DFT results

| crystal | symmetry | system | theory | remark | computed smallest direct gap [eV] | measured |
|---|---|---|---|---|---|---|
| HfZrSe4 | C2/m | - | optB88-vdW | doubtful: the gap is so narrow that the bands may be crossed or inverted | 0.132 | - |
| Sn4Se3S5 | Cm | 2D sheet, 2 layers | HSE06@PBE | - | 1.665 | bulk SnS1.25Se0.75 (alloy, P-3m1): optical gap = 1.71 eV (300 K, piezoreflectance) |
| BiInSe2Te | R3m | - | HSE06@PBE | - | 1.305 | - |
| Al2PAs | R3m | - | HSE03 | - | 2.818 | - |
| GeSiO4 | I41md | (110) surface, 8.6 Å film | PBE0 | - | 5.709 | - |
| W2MoS6 | Cm | 2D sheet, 1 layer | rVV10 | - | 1.692 | - |
| alpha-SnSe | Pnma | - | HSE06@PBE | - | 1.254 | smallest direct gap = 1.06 eV (orthorhombic layered, single crystal, 300 K, spectroscopic ellipsometry) |
| BiSb5Te9 | Cm | 2D sheet, 1 layer | LDA | - | 0.955 | - |
| Al5PAs4 | Imm2 | (100) surface, 4.0 Å film | HSE06@PBE | - | 2.763 | - |
| 2H-MoTe2 | P63/mmc | 2D sheet, 1 layer | PBE0@PBE | - | 2.341 | bulk MoTe2 (P63/mmc): smallest direct gap = 1.03 eV (room-temperature photoluminescence) |
| Mg2Zn2S3Se | P3m1 | (11-20) surface, 3.9 Å film | r2SCANh | - | 4.204 | - |
| AlN | F-43m | (110) surface, 6.2 Å film | RPBE | - | 2.807 | AlN (F-43m): smallest direct gap = 5.93 eV (film, spectroscopic ellipsometry) |
| Bi2Sb2Se3Te3 | Pm | 2D sheet, 1 layer | HSE06@PBE | - | 1.422 | - |
| B2NP | P3m1 | - | HSE06 | - | 1.835 | - |
| CdHgS2 | Pmn21 | (100) surface, 12.7 Å film | r2SCAN | - | 1.435 | - |
| Pb2SnTiO6 | I4/m | - | HSE06 | - | 3.641 | - |